r2SCAN+rVV10+SOC predicts that Pd3In2Sn3 (space group R-3m) (at 5 GPa) has a cell volume per atom of 19.2 Å3/atom. DFT (PBEsol) gives Ga$_{5}$AlN$_{2}$As$_{4}$ (space group No. 8) (+1.5% uniaxial strain along [001]) a cell volume per atom of 18.4 Å3/atom. DFT (r2SCAN) predicts that CaPb$_{2}$Te$_{3}$ (calcium lead telluride) (space group No. 164) has a cell volume per atom of 34.3 Å3/atom. MACE-MPA-0 (machine-learned potential) gives LaTaN$_{2}$O (space group No. 154) a cell volume per atom of 13.4 Å3/atom. Measurements on unstrained BaNbO3 (Pm-3m) find a volume of 13.18 Å³/atom (diffraction). DFT (r2SCAN) predicts that cubic BaNbO$_{3}$ (+2% biaxial strain in the (110) plane) has a cell volume per atom of 14.1 Å3/atom. DFT (PBEsol) gives Ce$_{2}$SnO (cerium tin oxide) (space group No. 129) a cell volume per atom of 23.4 Å3/atom. DFT (PBEsol) gives KNaTa$_{2}$O$_{6}$ (potassium sodium tantalum oxide) (space group No. 38) (at 10 GPa) a cell volume per atom of 12.0 Å3/atom. MACE-MPA-0 (machine-learned potential) gives PtNi3Ge4 (space group Pm) (+3% uniaxial strain along [010]) a cell volume per atom of 14.7 Å3/atom. As measured, PdF2 (P42/mnm) has a volume of 13.87 Å³/atom (diffraction). rSCAN gives palladium(II) fluoride (space group No. 225) a cell volume per atom of 12.1 Å3/atom. DFT (r2SCAN) gives RhPd (space group I41/amd) (+1% uniaxial strain along [001]) a cell volume per atom of 14.4 Å3/atom. Experiment gives C18H10Cl2O2S2 (P-1) a volume of 11.20 Å³/atom (130 K, diffraction). rVV10 gives C$_{18}$H$_{10}$Cl$_{2}$O$_{2}$S$_{2}$ (space group No. 2) a cell volume per atom of 11.0 Å3/atom. PET-OMat-S (machine-learned potential) predicts that Y$_{3}$SiN (space group No. 63) (+0.5% biaxial strain in the (001) plane) has a cell volume per atom of 21.1 Å3/atom. In experiments on C5H3ClN2O2 (P1) at ambient pressure, the volume is 11.50 Å³/atom (100 K, diffraction). rVV10 gives C$_{5}$H$_{3}$ClN$_{2}$O$_{2}$ (space group No. 1) (at 8 GPa) a cell volume per atom of 8.9 Å3/atom. r2SCAN+D3(BJ) gives C$_{6}$H$_{3}$I$_{3}$ (space group No. 15) a cell volume per atom of 18.8 Å3/atom. r2SCAN+rVV10 gives NiCo$_{3}$Ge$_{3}$Si (space group No. 146) (-2.4% biaxial strain in the (10-10) plane) a cell volume per atom of 11.3 Å3/atom. DFT (r2SCAN) gives Au6Sn2Bi3Sb (space group Amm2) (-0.8% uniaxial strain along [001]) a cell volume per atom of 24.3 Å3/atom. DFT (PBEsol) gives ScIrCoGe (scandium iridium cobalt germanide) (space group No. 216) (at 20 GPa) a cell volume per atom of 12.8 Å3/atom. Experiment gives unstrained AgAlSe2 (I-42d) a volume of 23.83 Å³/atom (diffraction). DFT (r2SCAN) predicts that silver aluminium selenide (space group No. 115) (+3% biaxial strain in the (001) plane) has a cell volume per atom of 25.1 Å3/atom. MACE-MPA-0 (machine-learned potential) predicts that SrPtCd$_{6}$ intermetallic (space group No. 123) has a cell volume per atom of 26.0 Å3/atom. DFT (PBEsol) predicts that Na$_{2}$SeCl$_{2}$Br$_{4}$ (space group No. 87) has a cell volume per atom of 27.0 Å3/atom. DFT (r2SCAN) gives Hf$_{3}$Ta$_{3}$Si$_{4}$ (hafnium tantalum silicide) (space group No. 38) (-1% uniaxial strain along [100]) a cell volume per atom of 16.6 Å3/atom. HSE06+D3 gives AgNCO (space group No. 63) (at 8 GPa) a cell volume per atom of 12.4 Å3/atom. DFT (PBEsol) gives RhNi3Al4 (space group P4/mmm) a cell volume per atom of 12.1 Å3/atom. DFT (r2SCAN) gives Au$_{4}$In$_{3}$Sb$_{3}$ (gold indium antimonide) (space group No. 156) (+1% biaxial strain in the (0001) plane) a cell volume per atom of 24.4 Å3/atom. hybrid DFT (HSE06) gives NbWMo$_{2}$Rh$_{2}$ intermetallic (space group No. 44) a cell volume per atom of 15.5 Å3/atom. DFT (r2SCAN) gives Ti2Ni3 (space group Cmcm) (+2% uniaxial strain along [100]) a cell volume per atom of 12.7 Å3/atom. PET-MAD-S 1.6 (machine-learned potential) predicts that In$_{4}$N$_{3}$P (space group No. 8) (+1.6% biaxial strain in the (001) plane) has a cell volume per atom of 18.1 Å3/atom. DFT (r2SCAN) predicts that La$_{3}$Ni$_{2}$S$_{6}$ (lanthanum nickel sulfide) (space group No. 139) (-1.2% biaxial strain in the (001) plane) has a cell volume per atom of 21.6 Å3/atom. Experiment gives Ba2LuRuO6 (Fm-3m) a volume of 14.15 Å³/atom (diffraction). DFT (PBEsol) gives Ba$_{2}$LuRuO$_{6}$ (barium lutetium ruthenium oxide) (space group No. 123) a cell volume per atom of 14.1 Å3/atom. DFT (PBEsol) gives MgTiCdGa (space group Pmmm) a cell volume per atom of 17.4 Å3/atom. DFT (PBEsol) predicts that WPd$_{7}$ intermetallic (space group No. 139) (at 6 GPa) has a cell volume per atom of 14.2 Å3/atom. EAM (force field) gives TiTaNiCu$_{2}$ intermetallic (space group No. 129) (-3.6% biaxial strain in the (110) plane) (remark: doubtful: it relaxed to a cell whose proportions differ from the given one's by over 8%) a cell volume per atom of 13.4 Å3/atom.